Calculated properties

PBEsol predicts that an atomically thin sheet of AgBP2S6 has a CBM depth below vacuum of 4.56 eV.

PBE predicts that rutile SnO2 in P42/mnm has a ν (Hill average) of 0.291. As measured, SnO2 (P42/mnm) has a Poisson's ratio of 0.29 (single crystal, Voigt-Reuss-Hill average of ultrasonic elastic constants).

PBEsol predicts that Pt4GeSi3 in Pm (-0.5% uniaxial strain along [010]) has a longest Ge–X distance (X = first-shell neighbor) of 2.904 Å and a mean transverse strain ε_trans of 0.194 %.

PBEsol predicts that tetragonal HfZr3O8 in #115 (-2% uniaxial strain along [110]) has a mean transverse strain ε_trans of 0.458 %.

r2SCAN gives hexagonal Cd2SSe in #187 (-1.2% biaxial strain in the (0001) plane) a unit-cell edge length a of 3.886 Å, a c-axis lattice parameter of 6.629 Å, a volumetric mass density of 6.434 g/cc, a mean distance to the closest neighbouring atom of 2.774 Å, a min. Cd–1NN distance of 2.759 Å and a longest Cd–X distance (X = first-shell neighbor) of 3.417 Å.

PBEsol gives orthorhombic Mg7ZnS8 in #65 an atomic volume of 17.2 Å3/atom.

PBE predicts that hexagonal WSi2 in P6222 (+2.4% biaxial strain in the (0001) plane, other dimensions held) has a lowest optical-branch frequency at the BZ center (negative for an imaginary mode) of 132.8 cm^-1.

HSE06@PBE predicts that trigonal InGaAl4N6 in #156 has a calculated E_gap of 2.61 eV.

PBEsol predicts that tetragonal Ca2ScNbO6 in #123 has a formation energy per atom of -3.06 eV/atom.

PET-OMAD-S (machine-learned potential) gives rhombohedral LaLuAl2O6 in #155 an atomic volume of 10.6 Å3/atom.

PBE+D3(BJ) gives rhombohedral CuBiBr4 in #166 a calculated Eg^dir of 0.729 eV.

PBEsol gives B1 gallium mononitride a formation energy per atom of -0.14 eV/atom. In the lab, GaN (P63mc) shows a formation enthalpy of -100 kJ/mol.

LDA predicts that LiSb2 in Cmcm has a density of states within about 0.2 eV of the Fermi energy of 0.367 states/eV per atom.

PBEsol gives VWN2 in Pmm2 (at 5 GPa) an atomic volume of 9.2 Å3/atom.

PBE gives luzonite-type InGa3P4 a formation energy per atom of -0.36 eV/atom.

LDA predicts that trigonal Cu2BiGaO4 in #164 (remark: without LO-TO splitting) has a top zone-centre optical mode of 713 cm^-1.

GFN1-xTB (tight binding) predicts that h-boron nitride in #194 (-0.75% biaxial strain in the (0001) plane) has an E_strained − E_unstrained of 3.572 meV/atom and a mean biaxial stress (tension positive) of -8.446 GPa.

PW91+SOC predicts that hexagonal columbium carbide in #194 has a density of states within about 0.2 eV of the Fermi energy of 0.452 states/eV per atom.

r2SCAN predicts that orthorhombic GeSiCSn in #25 has a formation energy per atom of 0.44 eV/atom.

HSE06@PBE predicts that tetragonal strontium aluminum niobate in #123 (+0.75% uniaxial strain along [100]) has a calculated Eg^dir of 3.055 eV.

PBEsol+D3 gives cubic Li6MgF8 in #225 (-1% biaxial strain in the (110) plane) a calculated Eg^dir of 8.415 eV.

r2SCAN gives orthorhombic LaZn2 in #74 an atomic volume of 22.0 Å3/atom. When it is measured, the volume is 23.00 Å³/atom (diffraction).

MACE-MPA-0 (machine-learned potential) predicts that trigonal Mg4GeSiO8 in #156 (+1.5% biaxial strain in the (0001) plane) has an E_strained − E_unstrained of 3.073 meV/atom and a mean biaxial stress (tension positive) of 2.861 GPa.

r2SCAN gives ScMn2AlAs in I4mm (spins ferromagnetic) a magnetic moment of 0.96 Bohr magnetons per atom.

PBE predicts that tetragonal Cs2InBiBrCl5 in #107 (-1.5% uniaxial strain along [001]) has an atomic volume of 38.5 Å3/atom.

r2SCAN predicts that orthorhombic W2MoN3 in #44 (-1.2% biaxial strain in the (001) plane) has an atomic volume of 10.1 Å3/atom.

HSE06@PBE predicts that cubic BaPbLaPO6 in #216 (+2% biaxial strain in the (001) plane) has a calculated Eg^dir of 4.365 eV.

MACE-MPA-0 (machine-learned potential) gives HfTa2NbO8 in Imm2 (remark: without LO-TO splitting) a top zone-centre optical mode of 671 cm^-1.

rigid-ion Morse (force field) gives tetragonal Ba2ZrTiO6 in #123 an atomic volume of 13.9 Å3/atom.

PBE predicts that rhombohedral TaNbC2 in #166 has an atomic volume of 11.2 Å3/atom.

PBE gives orthorhombic ZrTi3O8 in #65 (-0.8% biaxial strain in the (010) plane) (remark: doubtful) an average electron effective mass of 1.02 m0.

PBE predicts that tetragonal GeSn2N4 in #122 (at 16 GPa) (remark: without LO-TO splitting) has a top zone-centre optical mode of 772 cm^-1.